| Compound | Symmetry | Case | Theory | Remark | Result | observed |
|---|---|---|---|---|---|---|
| carbon | - | freestanding sheet, in-plane strain ε_xx = ε_yy = +1.5% | GGA-PBEsol | - | cell length a 2.498 Å; vertical distance between the top and bottom atoms 0.000 Å | - |
| RuIr | R-3m | (11-20) surface, t_film = 4.0 Å | SevenNet-l3i5 (machine-learned potential) | - | surface formation energy 3.00 J/m^2 | - |
| HfZrSn2Se8 | - | freestanding sheet | GGA-PBE | doubtful | vacuum work function 5.98 eV | - |
| NbWSe2Te2 | P-6m2 | Br substituting for Se, 1 in every 8 substituted | LDA | doubtful: it includes the strain energy of another functional's geometry | substitution energy 0.50 eV | - |
| Na2LiAgCl4 | R-3m | - | PET-OMat-S (machine-learned potential) | - | compression modulus 28 GPa | - |
| InGaAlN3 | Cm | Pb substituting for In (site 2 of 2), 1 in every 4 substituted | GGA-PBE | - | calculated largest gap near E_F 0.530 eV; calculated energy gap between occupied and unoccupied states 0.000 eV | - |
| YIn2N3 | P-3m1 | - | GGA-PBEsol | - | atomic volume 13.1 Å³ per atom | - |
| Al4Hf3C6 | R-3m | neutral Hf vacancy (site 1 of 2), 52-atom cell | GGA-PBEsol | - | density of states within about 0.4 eV of the Fermi energy 0.241 states/eV per atom | - |
| WMoSSe3 | P3m1 | Nb substituting for Mo, 1 in every 4 substituted | PET-OMat-S+D3(BJ) (machine-learned potential) | - | substitution energy -0.65 eV | - |
| rock-salt lead monotelluride | - | (001) surface, t_film = 16.4 Å | LDA | - | electron affinity χ 4.13 eV | PbTe (Fm-3m): electron affinity = 4.6 eV (photoemission) |
| cubic gallium monophosphide | - | (110) surface, t_film = 3.9 Å | PET-OMAD-S (machine-learned potential) | - | surface formation energy 0.73 J/m^2 | surface energy = 1.9 J/m² (zinc-blende, (110) face) |
| rock-salt HfC | Fm-3m | (110) surface, 9.7 Å film | MS2 | - | density of states within about 0.2 eV of the Fermi energy 0.293 states/eV per atom | - |
| ordered AlP0.75As0.25 | R3m | (11-20) surface, t_film = 5.9 Å | GGA-PBE | - | E_vac − E_VBM 5.49 eV | - |
| CsRbSiAs2 | Ima2 | - | GGA-PBE | - | calculated largest gap near E_F 0.997 eV; calculated energy gap between occupied and unoccupied states 0.997 eV | - |
| In2Ga2Al2SbAs5 | C2 | - | GGA-PBEsol | - | formation energy from the elements -0.25 eV atom⁻¹ | - |
| HfNbCN | P3m1 | W substituting for Nb, dopant: W, 25% | MS2 | doubtful | density of states within about 0.4 eV of the Fermi energy 0.266 states/eV per atom | - |
| InNbSi2 | R3m | (11-20) surface, t_film = 5.2 Å | LDA | - | vacuum work function 4.20 eV | - |
| W3MoSe6Te2 | Pm | - | PBE+D3(BJ) | - | atomic volume 21.0 Å³ per atom | - |
| Ga5As2Sb3 | - | (100) film, about 8 Å thick ({110} on the underlying cubic axes), with P for the outermost As | HSE | - | calculated band gap 1.42 eV | - |
| ZnPS3 | C2/m | freestanding sheet, 1L nanosheet | PET-OMat-S+D3(BJ) (machine-learned potential) | - | cleaving energy 0.31 J/m^2 | - |
| MnPdGe | - | (10-10)-oriented film, approx. thickness 10 Å, Ni instead of the outermost Pd | r²SCAN | - | calculated band gap 0.00 eV | - |
| TiSi2O6 | C222 | Nb substituting for Ti, 1 in every 4 substituted | GGA-PBEsol | - | cell length a 5.076 Å; b-axis lattice constant 9.545 Å; c lattice constant 5.901 Å; doped-site bond distance d_avg, averaged over the 4 nearest neighbours 1.898 Å; relative variation of the volume per atom 1.237 % | - |
| titanium monosilicide | Cmmm | (100) surface, t_film = 14.5 Å | PET-OMAD-S (machine-learned potential) | - | surface formation energy 1.65 J/m^2 | - |
| aluminum(III) oxide | R-3 | (11-20) surface, t_film = 4.8 Å | GGA-PBE | doubtful: it includes the strain energy of another functional's geometry | surface formation energy 1.41 J/m^2 | Al2O3 (phase not stated): mean surface energy = 0.9 J/m² |